FeP2O4F4 (#5) / PBEsol+U+V (U and V by linear response) / largest atomic magnetic moment from PBEsol+U+V 3.41 μB
Pt2NiAl (#225) / r2SCAN meta-GGA / average volume per atom 13.6 Å^3/atom
NaSnAs (#186) / r2SCAN meta-GGA / average volume per atom 27.3 Å^3/atom
RbScO2 (#194) / HSE06 hybrid DFT / theoretical band gap Eg 5.10 eV
Lu2O2Te (#139) / r2SCAN meta-GGA / net spin moment 0.00 μ_B/atom
BaIn2SiS6 (#9) / r2SCAN+rVV10 / E_f -1.14 eV/atom
hexagonal tungsten bronze ferric fluoride / r2SCAN+U / average volume per atom 14.9 Å^3/atom; vs lab value: FeF3 (R-3c): volume 12.98 Å³/atom (diffraction)
double perovskite Ca2CrReO6 / r2SCAN meta-GGA / net spin moment 0.10 μ_B/atom
NaLaOs4P4 (P4/mmm) / r2SCAN+rVV10 / ρ 10.43 g/cc / E_compound − E_competing phases 41 meV per atom / E_coh per atom 6.02 eV/atom / density of states at the Fermi level 0.35 per eV per atom
NaCaBiCl6 (#44) / r2SCAN+rVV10 / average volume per atom 25.0 Å^3/atom
TaWC2 (#166) / r2SCAN meta-GGA / net spin moment 0.00 μ_B/atom
Cs2MnBr4F2 (#12) / r2SCAN+U / largest local moment 2.82 μB / volume magnetization μ0M 0.00 T / energy gain of the FM state over the most stable alternative spin configuration -4 meV per magnetic atom
MgPa2O6 (#71) / r2SCAN+U / average volume per atom 12.3 Å^3/atom
K2NaIrO6 (#225) / r2SCAN meta-GGA / E_f -1.12 eV/atom
NbNiP (#189) / r2SCAN meta-GGA / ρ 7.81 g/cc / E_compound − E_competing phases 65 meV per atom / E_coh per atom 5.67 eV/atom / density of states at the Fermi level 0.49 per eV per atom
Er3Ni2Al2Si2 (Pm) / r2SCAN meta-GGA (remark: 4f moments left out) / net spin moment 0.00 μ_B/atom
CaDyV2O6 (#4) / r2SCAN+U (remark: 4f moments left out; the magnetic order is undecided) / largest local moment 1.39 μB / volume magnetization μ0M 0.32 T / energy gain of the FM state over the most stable alternative spin configuration 0.0 meV per magnetic atom
PbPdF6 (#148) / HSE06 hybrid DFT / theoretical band gap Eg 2.74 eV
Mn2VSbO6 (R-3) / r2SCAN+U / average volume per atom 11.8 Å^3/atom
KNpIrH6 (#129) / r2SCAN meta-GGA / average volume per atom 12.5 Å^3/atom
CoNiGa2Ge (#156) / r2SCAN meta-GGA / shear modulus G 74 GPa / elastic modulus (E) 191 GPa
NaCaBi (#194) / DFT (PBE) / net spin moment 0.00 μ_B/atom
Al3BC3 (#194) / DFT (PBE) / bulk modulus K 148 GPa; vs lab value: Al3BC3 (phase not stated): bulk modulus 123 GPa (ceramic)
BaZnAsF (P4/nmm) / r2SCAN meta-GGA / E_f -2.12 eV/atom
Ag3SbTe3 (#161) / r2SCAN+rVV10 / ρ 6.89 g/cc / E_coh per atom 2.88 eV/atom
ordered CdGe0.5Si0.5P2 (#82) / HSE06 hybrid DFT / theoretical band gap Eg 2.08 eV
GdFeSi (#129) / r2SCAN+rVV10 / ρ 7.32 g/cc / E_compound − E_competing phases 47 meV per atom / E_coh per atom 5.21 eV/atom / density of states at the Fermi level 0.47 per eV per atom
Li4Mg3Hg2 (#146) / r2SCAN meta-GGA / average volume per atom 19.0 Å^3/atom
Li4Ag2In (C2/m) / DFT (PBEsol) / E_f -0.23 eV/atom
La3Ir2PtGa3 (#189) / r2SCAN meta-GGA / net spin moment 0.00 μ_B/atom
ZrMn6Sn4Ge2 (P6/mmm) / r2SCAN meta-GGA / E_f -0.10 eV/atom
BaSrAsI (P-3m1) / r2SCAN meta-GGA / ρ 4.51 g/cc / E_compound − E_competing phases 13 meV per atom / E_coh per atom 3.71 eV/atom